First-principles data

## α-CdP2(100)/cubic BP(110)
r²SCAN+rVV10 results
separation work: 0.978 J m-2
shortest film–substrate distance: 2.00 Å
interface dipole Δ: -1.00 eV

## orthorhombic Zn2SiO4 (zinc silicate) (Pbca)
r2SCAN results
mean atomic volume: 11.5 Å^3/atom
measured: Zn2SiO4 (R-3): volume 12.46 Å³/atom (diffraction)

## GaN/In0.1875Al0.0625Ga0.75N heterojunction (substrate: GaN(10−10))
HSE06 + spin-orbit coupling results
remark: this method failed a lab check: barrier for holes
valence band step from the second layer to the first layer: -0.126 eV

## Al0.3125Ga0.6875As0.6875Sb0.3125/Ga0.25In0.75As heterojunction (substrate: InP(001))
HSE06 + spin-orbit coupling results
conduction band step from the first layer to the second layer: -0.738 eV
valence band step from the second layer to the first layer: 0.125 eV
calculated bandgap of the first layer: 1.06 eV
calculated bandgap of the second layer: 0.448 eV

## Fm-3m Al(100) on Fm-3m Ba2MgWO6(100)
r²SCAN+rVV10 results
remark: this method failed a lab check: work of separation
separation work: 1.83 J m-2

## hexagonal CdSe(10-10)/cubic PbS(100) interface, lattice match 2
r²SCAN+rVV10 with HSE06 band edges results
valence band step from the substrate to the film: -0.769 eV
conduction band step from the substrate to the film: 0.245 eV

## tetragonal Ba2ZnN2(001)/tetragonal Cu2ZnSiTe4(001)
r²SCAN+rVV10 results
separation work: 1.14 J m-2
shortest film–substrate distance: 1.86 Å
interface dipole Δ: -2.37 eV

## 1L PtS2/Cu(111) interface
r²SCAN+rVV10 with HSE06 band edges results
remark: this method failed a lab check: a barrier's change between two contacts, against spectra
φBn: 1.01 eV
φBp: 1.64 eV

## ScTi3N4 (Cmmm)
r2SCAN results
K0: 274 GPa

## cubic TmAu(110)/monoclinic As2Se3(010)
r²SCAN+rVV10 results
shortest film–substrate distance: 2.47 Å
interface dipole Δ: -1.23 eV

## a-Al2O3–Pt3Ag interface
r2SCAN results
remark: a learned potential made the glass
workfunction of the detached gate metal: 4.45 eV
unrelaxed work of separation: 1.06 J m-2

## Fm-3m Ni(111) on R-3c Al2O3(0001)
r²SCAN+rVV10 results
shortest film–substrate distance: 2.58 Å
interface dipole Δ: 0.308 eV

## La2(CN2)3 (C2/m)
HSE06 results
calculated direct gap Eg^dir: 3.83 eV

## Cmcm Y3Ge4(001) on I222 Ag2BaSnS4(010)
r²SCAN+rVV10 results
remark: this method failed a lab check: work of separation
separation work: 1.31 J m-2

## tetragonal Ti5Si4(101)/cubic CdTe(110)
r²SCAN+rVV10 results
remark: this method failed a lab check: work of separation
separation work: 1.50 J m-2

## R-3m Bi(0001) on P63/mmc K3Sb(0001)
r²SCAN+rVV10 with HSE06 band edges results
remark: this method failed a lab check: a barrier's change between two metals on one substrate
φBn: 0.613 eV
φBp: 0.255 eV

## Fm-3m Cu(100) on Pnma SrZrO3(010)
r²SCAN+rVV10 with HSE06 band edges results
remark: this method failed a lab check: a barrier's change between two metals on one substrate
φBn: 1.69 eV
φBp: 3.62 eV

## a-Si0.9Hf0.1O2/GaN interface
dielectric-dependent PBE0 results
remark: a learned potential made the glass
calculated forbidden gap width of the dielectric: 9.13 eV

## monoclinic NbTe2(20-1)/orthorhombic Ca2Ge(001)
r²SCAN+rVV10 results
remark: this method failed a lab check: work of separation
separation work: 1.01 J m-2

## tetragonal HfO2(100)/cubic SrZrO3(110) interface
r²SCAN+rVV10 with HSE06 band edges results
valence band step from the substrate to the film: -0.530 eV
conduction band step from the substrate to the film: 0.926 eV

## Im-3m K(100) on Cmce Ba2PdF6(100)
r²SCAN+rVV10 results
shortest film–substrate distance: 2.33 Å
interface dipole Δ: -2.87 eV

## NiAs-type RhTe(10-10)/cubic ZnGa2O4(100), lattice match 2
r²SCAN+rVV10 results
remark: this method failed a lab check: work of separation
separation work: 1.03 J m-2

## cubic ZnSe2(110)/cubic HfO2(110)
r²SCAN+rVV10 results
separation work: 1.05 J m-2
shortest film–substrate distance: 1.91 Å
interface dipole Δ: 1.64 eV

## CrB-type TaB(010)/orthorhombic Te2SO7(010)
r²SCAN+rVV10 results
remark: this method failed a lab check: work of separation
separation work: 1.40 J m-2

## I4/m Ba2CaWO6(101) on Fm-3m HfO2(111)
r²SCAN+rVV10 with HSE06 band edges results
valence band step from the substrate to the film: 1.04 eV
conduction band step from the substrate to the film: -0.147 eV

## Fm-3m CaF2(110) on Pnma GdAlO3(001)
r²SCAN+rVV10 results
separation work: 1.29 J m-2
shortest film–substrate distance: 2.22 Å
interface dipole Δ: -1.78 eV

## cubic CaTe(100)/tetragonal BaAu2O4(112) interface
r²SCAN+rVV10 with HSE06 band edges results
valence band step from the substrate to the film: 1.51 eV
conduction band step from the substrate to the film: 0.528 eV

## In0.1875Al0.8125N/In0.125Ga0.875N on ZnO(10−10)
HSE06 + spin-orbit coupling results
remark: this method failed a lab check: barrier for holes
valence band step from the second layer to the first layer: -0.280 eV

## rhombohedral Bi2Te2S(0001)/trigonal CaMg2As2(0001)
r²SCAN+rVV10 results
separation work: 0.475 J m-2
shortest film–substrate distance: 2.96 Å
interface dipole Δ: 0.468 eV

## cubic RbGeI3(100)/cubic Ge(110), lattice match 3
r²SCAN+rVV10 results
separation work: 0.728 J m-2
shortest film–substrate distance: 2.67 Å
interface dipole Δ: 0.876 eV

## a-HfO2–Ti3Zr interface
r²SCAN with HSE06 band edges results
remark: a learned potential made the glass; doubtful
φBp: 4.30 eV

## L12 ThRh3(110)/rhombohedral LaSb5O12(10-14)
r²SCAN+rVV10 results
shortest film–substrate distance: 2.03 Å